Simulation summary

Compound  Symmetry  measured  Method  Remark  Result
γ′-AlNi3  -  ordered moment = 0.075 μB (cubic Cu3Au type (L1_2), for Ni, magnetisation)  HSEsol  -  spin moment per Ni atom 0.55 μ_B
BiAgP2S6  No. 2  -  HSE06, corrected for spin-orbit coupling  it relaxed far from the starting structure  formation enthalpy -0.3 eV atom⁻¹
VAlTe2O8  No. 14  band gap = 2.9 eV (UV-vis diffuse reflectance)  optB86b-vdW  -  theoretical electronic band gap 2.5 eV
brownmillerite Fe2Ca2O5  -  -  PBE+D3  in its own antiferromagnetic order  magnetization M 0.0 μ_B/atom
SrB6  Pm-3m  formation enthalpy = -50.4 kcal/mol (298 K)  rev-vdW-DF2  -  formation enthalpy -0.5 eV atom⁻¹
rock-salt TiC  -  a = 4.328 Å (B1 (NaCl), MC_x)  PBE0  -  cell parameter a 4.304 Å
galena (PbS)  -  electronic permittivity = 18.4 (NaCl type, 77 K)  revPBE  -  electronic dielectric constant 14.6
γ-CuI  -  a = 6.06 Å (zincblende)  vdW-DF2  -  cell parameter a 6.310 Å